ordered Y2Hf0.5Zr0.5N3 (space group C2/m) | WC | density of states within about 0.4 eV of the Fermi energy: 0.193 states/eV per atom
ordered TlAuSe1.5S0.5 (space group Amm2), uniaxial strain ∥ [010]: +2.4% | AM05 | density of states within about 0.2 eV of the Fermi energy: 0.073 states/eV per atom
ZnLaPO (space group R-3m), uniaxial strain ∥ [11-20]: -1.5% | HSE (remark: without LO-TO splitting) | ω_max(Γ): 424 1/cm
Al4PtLaGe2 (space group R-3m) | HSE (remark: without LO-TO splitting) | ω_max(Γ): 318 1/cm
Cu2SiS3 (space group Imm2), -0.75% (010) biaxial strain | HSE | theoretical band gap: 1.28 eV; vs measured: unstrained Cu2SiS3 (phase not stated): band gap = 2.56 eV
AuPdCa2 (space group Fm-3m) | AM05 (remark: without LO-TO splitting) | ω_max(Γ): 214 1/cm
ordered Ga0.5Al0.5BP2 (space group Amm2), -2% (001) biaxial strain | HSE | lowest optical-branch frequency at the BZ center (negative for an imaginary mode): 108.0 1/cm
TaVP2 (space group P-3m1), at the lattice parameters of VWP2 | GGA-PBEsol | density of states within about 0.2 eV of the Fermi energy: 0.469 states/eV per atom | isotropically averaged Drude plasma energy: 3.388 eV | free-carrier plasma energy in the ab plane: 3.419 eV | direction-averaged ρλ: 15.78 10⁻¹⁶ Ω m² | basal-plane ρλ: 15.23 10⁻¹⁶ Ω m² | c-axis resistivity–mean free path product: 17.01 10⁻¹⁶ Ω m²
Mg2CuAl (space group Amm2) | rev-vdW-DF2 (remark: doubtful: it includes the strain energy of another functional's geometry) | formation energy: -0.06 eV/atom
15R-silicon carbide | SevenNet-l3i5 (machine-learned potential) | V/N: 10.5 Å³ per atom; vs measured: SiC (P3m1): volume = 10.35 Å³/atom (diffraction)
CdTlFBr2 (space group P2_1/m) | r2SCAN+rVV10 | theoretical band gap: 3.64 eV
ordered Al0.75Ga0.25P0.25As0.5Sb0.25 (space group P1) | GGA-PBEsol | HV (empirical estimate): 5.800 GPa | longitudinal wave velocity of the polycrystalline aggregate: 5.491 km/s | transverse wave speed cT in a polycrystalline solid: 3.102 km/s | Debye temperature from elastic wave velocities: 358.3 K